First-principles data

Within Meep, on r2SCAN, Heusler Ni2NbGa is found to have a wire-grid polarisation extinction ratio for 365 nm light of 45.4 dB and a wire-grid polarizer transmittance at 365 nm of 61 %.
Within r2SCAN, Al1 Co6 Mn5(130) (#65) is found to have a γ_surf of 2.25 J/m².
Within strained cells' levels (r2SCAN, without spin-orbit coupling), Cd3 S1 Te2 (#156) is found to have a valence-band deformation potential of 2.7 eV.
Within r2SCAN, ZnAl2O4 spinel (Fd-3m) (element: O, hole: whole) is found to have a first peak position above the first inflection point of 5.0 eV.
scheelite-type SrMoO4 (#88) was studied in r2SCAN+rVV10, where its V/N equals 14.4 Å^3/atom. Experiment gives it a volume of 14.59 Å³/atom (diffraction).
Bi5 Ca1 Th4(105) (#71) was studied in r2SCAN, where its γ_surf equals 0.54 J/m².
Cd1 S1 Se1 Zn1 (#24) was studied in r2SCAN, where its V/N equals 23.8 Å^3/atom.
O2 Ti5 (#15) was studied in r2SCAN+rVV10, where its formation energy equals -1.75 eV/atom.
Within r2SCAN, from the optical spectrum, Ni2TaAl (Fm-3m) is found to have a conduction-electron plasma energy of 4.20 eV.
As2Te2Se (R-3m) (temperature: 900, bands: hse06, carriers: holes, doping: 19) was studied in strained cells' levels (r2SCAN, without spin-orbit coupling), where its valence-band deformation potential equals 2.8 eV.
Ti3GeC (Cmcm) was studied in phonons alone in PBEsol, at 300 K, where its electron mean free path at room temperature equals 5.1 nm.
The (213) surface of KCa2LaF8 (I4/mmm) was studied in r2SCAN, where its γ_surf equals 0.54 J/m².